1. CaMgAuIn (Cmc21): DFT (r2SCAN) average volume per atom 23.4 A^3/atom
2. Ge₂Si (P2₁): DFT-PBEsol average volume per atom 19.6 A^3/atom
3. Mg-In compound Mg₄In₃ (Immm): DFT-PBEsol average volume per atom 22.4 A^3/atom
4. InAl3P3As (Cm): hybrid DFT (HSE06) average volume per atom 22.3 A^3/atom
5. In3Ga3Al4P6Sb4 (Cm): DFT-PBEsol average volume per atom 25.1 A^3/atom
6. Co-Cu compound CoCu₂ (P2/m): DFT (r2SCAN) average volume per atom 11.3 A^3/atom
7. ordered AlP₀.₅As₀.₅ (I-42d): MS-PBEl average volume per atom 22.0 A^3/atom
8. SiTeS (C2): r2SCAN+D3(BJ) average volume per atom 30.4 A^3/atom
9. Ti-Nb-Pd compound Ti₂NbPd₈ (C2/m): DFT (r2SCAN) average volume per atom 15.2 A^3/atom
10. ordered Rb₀.₅Li₀.₅HBr₂ (I222): PBEsol+D3 average volume per atom 25.4 A^3/atom
11. Nb-Ga compound Nb₅Ga₃ (I4/mcm): DFT-PBEsol average volume per atom 16.5 A^3/atom [expt.: volume 16.78 Å³/atom (diffraction)]
12. SrMgP₂O₇ (C2): DFT-PBEsol average volume per atom 12.2 A^3/atom [expt.: SrMgP2O7 (P21/c): volume 12.72 Å³/atom (293 K, diffraction)]
13. barium strontium niobium oxide (BaSr₄Nb₄O₁₅) (P3m1): DFT (r2SCAN) average volume per atom 13.6 A^3/atom
14. tin platinum telluride (Sn₃PtTe₈) (P-3m1): MACE-MPA-0 (machine-learned potential) average volume per atom 29.8 A^3/atom
15. Hf-Zr-Sn compound HfZrSn (P4/nmm): DFT (r2SCAN) average volume per atom 22.7 A^3/atom
16. ordered In₀.₇₅Ga₀.₂₅As (Amm2): hybrid DFT (HSE06) average volume per atom 28.5 A^3/atom
17. calcium rhodium oxide (CaRhO₃) (Cmcm): DFT-PBEsol average volume per atom 11.0 A^3/atom
18. Ta-Mo-Co compound Ta₆Mo₅Co (Immm): DFT-PBEsol average volume per atom 15.9 A^3/atom
19. titanium gallium carbide (Ti₆Ga₂C) (Fm-3m): SevenNet-l3i5 (machine-learned potential) average volume per atom 15.5 A^3/atom
20. wurtzite InAs: HISS average volume per atom 27.9 A^3/atom [expt.: InAs (F-43m): volume 27.79 Å³/atom (diffraction)]
21. BiInTe3 (Cm): HSE06+D3(BJ) (remark: doubtful) average volume per atom 30.8 A^3/atom
22. Y₂BiPS₂ (P-4m2): r2SCAN+D3(BJ)-ATM average volume per atom 22.0 A^3/atom
23. Nb-Mn-Fe-Al compound Nb₂MnFe₂Al (Cmcm): hybrid DFT (HSE06) (remark: doubtful) average volume per atom 15.2 A^3/atom
24. tetrataenite (FeNi): EAM (force field) average volume per atom 10.3 A^3/atom [expt.: volume 11.49 Å³/atom (diffraction)]
25. scandium oxide (Sc₂O₃) (R-3c): hybrid DFT (HSE06) average volume per atom 11.7 A^3/atom [expt.: Sc2O3 (Ia-3): volume 11.92 Å³/atom (diffraction)]
26. Zr-Pd compound ZrPd₃ (I4/mmm): PET-OMat-S (machine-learned potential) average volume per atom 16.5 A^3/atom [expt.: ZrPd3 (P63/mmc): volume 15.74 Å³/atom (diffraction)]
27. Rh-Ir-Pt compound Rh₂Ir₅Pt (C222): DFT-PBEsol average volume per atom 14.0 A^3/atom
28. As₂Se₃ (C2/m): HSE06+D3 average volume per atom 24.5 A^3/atom [expt.: volume 23.13 Å³/atom (diffraction)]
29. Nb-V-Ir compound NbVIr₆ (P-6m2): AM05 average volume per atom 14.1 A^3/atom
30. Ag2GeS3 (Cmc21): hybrid DFT (HSE06) average volume per atom 22.6 A^3/atom [expt.: volume 22.06 Å³/atom (diffraction)]
31. Ca₂SiSe₄ (Cmmm): DFT-PBEsol average volume per atom 26.6 A^3/atom
32. rocksalt TaC (Fm-3m): DFT (r2SCAN) average volume per atom 11.1 A^3/atom [expt.: volume 11.04 Å³/atom (diffraction)]